Calculations on a hafnium-for-zirconium substitution (Hf_Zr) in zirconium carbosulfide MAX phase (1 in 16) with DFT (LDA) (remark: doubtful: it includes the strain energy of another functional's geometry) yield a substitutional energy of 0.07 eV. With DFT (PBE), we obtain for HfSn3O8 (P-42m) a mass per unit volume of 7.819 g/cm3, an average nearest-neighbor distance ⟨d_NN⟩ of 2.044 angstrom, a unit cell dimension a of 5.090 angstrom, a c lattice constant of 5.431 angstrom and a mean bond length at the Sn site for 4-fold coordination of 2.047 angstrom. With DFT (PBEsol), we obtain for the (010) face of ordered Hf0.5Zr0.5C (Pmmn) (4.6 Å film) an E_surf of 1.99 J m⁻². With DFT (r2SCAN), we obtain for rock-salt hafnium mononitride (Fm-3m) a unit cell dimension a of 4.512 angstrom, a mass per unit volume of 13.92 g/cm3, an average nearest-neighbor distance ⟨d_NN⟩ of 2.256 angstrom and a mean bond length at the Hf site for 6-fold coordination of 2.256 angstrom. Measurements on it find a = 4.521 Å (rocksalt, diffraction) and a density of 13.84 g/cm³ (fcc, theoretical density). With DFT (PBE), we obtain for neutral yttrium on the indium site (Y_In) (site 1 of 2) in Y3ScIn4Al4N12 (P3m1) (24-atom cell, from the pure elements) (remark: doubtful: it includes the strain energy of another functional's geometry) an E_form of -3.89 eV. With DFT (LDA), we obtain for a 2D form of ordered Bi2S1.5Te1.5 (C2/m) (1 layer) an E_vac − E_CBM of 5.32 eV. With DFT (PBE), we obtain for the (10-10) face of cinnabar mercuric telluride (13.7 Å film) a valence band maximum below the vacuum level of 4.79 eV. Measurements on HgTe (F-43m) find an ionisation energy of 5.5 eV (photoelectric threshold). With DFT (r2SCAN), we obtain for the (001) face of NiAsSe (P213) (11.8 Å film) a work function of 4.99 eV.